{"formula": "InGaAlSb3", "sg": "Imm2", "case": "-1% biaxial strain parallel to (100)", "xc": "DFT-PBEsol", "remark": "without LO-TO splitting", "top optical phonon [cm⁻¹]": 318}
{"formula": "body-centered cubic Cu", "case": "at p = 9 GPa", "xc": "SevenNet-l3i5 (machine-learned potential)", "volume [Å³ per atom]": 11.3, "lab value": "Cu (Fm-3m) at ambient pressure: volume = 11.83 Å³/atom (diffraction)"}